Task: estimate the DFT (PBE) result for alpha-dilithium oxide (remark: without LO-TO splitting).
Answer: top optical phonon 520 cm-1
Measurements on it find a highest zone-centre phonon of 520 cm⁻¹ (antifluorite, powder, Raman spectroscopy).

Task: estimate the DFT-LDA result for cubic elemental iron (Fm-3m) (remark: doubtful).
Answer: elastic constant C44 290.9 GPa, Poisson's ratio (Hill average) 0.253, longitudinal speed of sound in a polycrystal 8.077 km/s, transverse speed of sound in a polycrystal 4.643 km/s and elastic Debye temperature 721.1 K
Measurements on Fe (Im-3m) find a longitudinal speed of sound of 5920 m/s (acoustic wave velocities) and a transverse speed of sound of 3224 m/s, or 3.224 km/s (293 K, soft iron). Measurements on Fe (bcc, Im-3m) find a Poisson's ratio of 0.3. Measurements on Fe (phase not stated) find a Debye temperature of 470 K (low temperature limit).

Q: What does DFT (PBEsol) give for hexagonal Pd2Ge (P63/mmc)?
A: The density of states within about 0.2 eV of the Fermi level is 0.524 states/eV per atom.

Q: What does DFT (PBE) give for tetragonal Ti2VC3 (I4/mmm)?
A: The energy of formation is -0.76 eV/atom.

Q: What does r²SCAN+D3(BJ) give for rhombohedral Ga2Se2Te (R3m)?
A: The density of states within about 0.2 eV of the Fermi level is 0.260 states/eV per atom.

Q: What does GFN1-xTB (tight binding) give for orthorhombic ordered Ge0.25Si0.75 (Pmn21)?
A: The volume is 22.5 Å³/atom.

Q: What does DFT (PBEsol) give for tetragonal VCoB2 (I-4m2)?
A: The volume is 8.2 Å³/atom.

Task: estimate the DFT (PBE) result for RhCo2Ni (Pmm2).
Answer: net moment 1.22 μB/atom